DFT results

## SrMg2O3 in Immm
SCAN0 results
calculated band gap: 6.11 eV

## MgHfBi intermetallic in P4/nmm, no. 129
r²SCAN results
volume: 23.8 Å³/atom

## gallium aluminum nitride Ga2AlN3 in P3m1, no. 156, -1% (0001) biaxial strain
PBE0 results
calculated smallest direct gap: 4.576 eV
observed: Ga2AlN3 (alloy, P63mc): band gap = 4.09 eV (film, photoluminescence peak)

## sodium mercury phosphide Na4HgP2 in R-3m, no. 166
vdW-DF-cx results
volume: 26.1 Å³/atom
observed: volume = 26.32 Å³/atom (diffraction)

## strontium palladium iron phosphide SrPdFeP2 in F222, no. 22, same cell size and shape as SrPdFeAs2
GGA-PBEsol results
calculated band gap: 0.00 eV

## barium strontium titanium oxide Ba3Sr5Ti8O24 in P4/mmm, no. 123, -1.5% (110) biaxial strain
GGA-PBEsol results
volume: 11.8 Å³/atom

## yttrium titanium fluoride YTiF6 in Fm-3m, no. 225
HSE results
net magnetic moment: 0.12 μB/atom

## ScPd2Ga7 intermetallic in I4/mmm, no. 139
GGA-PBEsol results
formation energy: -0.51 eV/atom

## Y2In2Ge2N in I4/mmm, no. 139
optB88-vdW results
density of states within about 0.2 eV of the Fermi level: 0.352 states/eV per atom

## WRu2Al6 intermetallic in Fmmm, no. 69
r²SCAN results
volume: 14.2 Å³/atom

## Ca2Ir4ZnSi3 in P-4m2
GGA-PBEsol results
volume: 16.7 Å³/atom

## Co2CuAl in P4/mmm
DFT-LDA results
density of states within about 0.2 eV of the Fermi level: 0.892 states/eV per atom
mean Fermi velocity: 2.061 10⁵ m/s
spin polarisation near the Fermi level: -57.93 %
largest spin moment on one atom: 0.550 μB